First-principles data

HSE12s predicts that AlAuHf (P-6m2) has a calculated energy band gap of 0.00 eV.
hybrid DFT (HSE06) predicts that YLaCa4Se6 (C2/m) has a calculated energy band gap of 0.00 eV.
OFR2 gives InNi2Zn (P63/mmc) a calculated energy band gap of 0.00 eV.
vdW-DF-cx predicts that SnCaC4N4S4 (C2) has a calculated energy band gap of 2.72 eV.
B1WC predicts that BaMg2SbBi (Cm) has a calculated energy band gap of 1.38 eV.
hybrid DFT (HSE06) predicts that H4PbNCl3 (R3) (+1.12% shear strain between [1-100] and [0001]) has a calculated energy band gap of 3.49 eV.
B1WC gives Cd2SrBr5Cl (Cm) a calculated energy band gap of 4.13 eV.
Experiment gives unstrained GeO2 (rutile, P42/mnm) a band gap of 4.68 eV (10 K, optical absorption). hybrid DFT (HSE06) gives GeO2 (Ima2) (uniaxial [100] strain of +2%, laterally clamped) a calculated energy band gap of 5.53 eV.
When BaSi2 (Pnma) is measured, the band gap is 1.3 eV (orthorhombic BaSi2 type, 300 K, indirect). hybrid DFT (HSE06) predicts that orthorhombic BaSi2 has a calculated energy band gap of 1.35 eV.
DD-r2SCANH gives InCdTlCl6 (P312) a calculated energy band gap of 6.05 eV.
In the lab, RbZn2BO3Cl2 (R32) shows an optical gap of 6.25 eV (UV absorption edge). DD-RSH-CAM+SOC gives RbZn2BO3Cl2 (R32) a calculated energy band gap of 8.64 eV.
hybrid DFT (HSE06) gives SnInSb (F-43m) (at the lattice parameters of AgSnSb) a calculated energy band gap of 0.00 eV.
RS-DDH predicts that GaAuSe2 (I-42m) has a calculated energy band gap of 2.15 eV.
MS0 gives Cu4Mg4SrBa (Cmmm) a calculated energy band gap of 0.00 eV.
DD-PBE0 gives KBiSTe (R3m) a calculated energy band gap of 2.06 eV.
rMS-RPBEl gives Ga2In3N5 (R3m) a calculated energy band gap of 0.00 eV.
hybrid DFT (HSE06) gives InHg2CuTe4 (Cm) (ε_biax = +1.2% in the (010) plane) a calculated energy band gap of 0.29 eV.
DFT (r2SCAN) gives SnIrHf (F-43m) a calculated energy band gap of 0.00 eV.
hybrid DFT (HSE06) gives SrPdPt2O6 (Cmmm) (+1.5% biaxial strain in the (100) plane) a calculated energy band gap of 1.39 eV.
hybrid DFT (HSE06) gives GaAlY4N6 (C2/m) a calculated energy band gap of 1.91 eV.
DD-r2SCANH+SOC gives Rb2PdH4 (P42/mnm) a calculated energy band gap of 6.10 eV.
HISS predicts that AgLaSb (I41md) has a calculated energy band gap of 0.00 eV.
As measured, unstrained AlN (zinc blende, F-43m) has a band gap of 5.34 eV (indirect). TM predicts that AlN (F-43m) (under uniaxial strain of -1% in the [110] direction) has a calculated energy band gap of 3.21 eV.
LDA (VWN) gives GaPtNb (F-43m) (under uniaxial strain of +1% in the [001] direction) a calculated energy band gap of 0.39 eV.
optPBE-vdW predicts that MoWNbTa (I4/mmm) (ε_biax = -1.5% in the (001) plane) has a calculated energy band gap of 0.00 eV.
DFT (PBEsol) predicts that PtBaO3 (P63mc) has a calculated energy band gap of 2.02 eV.
r2SCAN+rVV10 predicts that ordered Ga0.625Al0.375Sb (R3m) has a calculated energy band gap of 0.67 eV.
vdW-DF3-opt2 predicts that KNa2VO4 (I-42m) (at 5 GPa) has a calculated energy band gap of 3.83 eV.
HSE03 gives GaAl3P2Bi2 (R3m) (ε_biax = -1.5% in the (0001) plane) a calculated energy band gap of 0.00 eV.
When unstrained CdGeP2 (I-42d) is measured, the band gap is 1.8 eV. DFT (PBEsol) gives chalcopyrite CdGeP2 (under uniaxial strain of -0.5% in the [001] direction) a calculated energy band gap of 0.82 eV.
Experimentally, HfSe2 (phase not stated) has a band gap of 1.13 eV (indirect, bulk). hybrid DFT (HSE06) predicts that HfSe2 (P63mc) has a calculated energy band gap of 1.22 eV.
TASK gives Ra2NaO6Br (Fm-3m) (ε_biax = -1% in the (001) plane) a calculated energy band gap of 2.27 eV.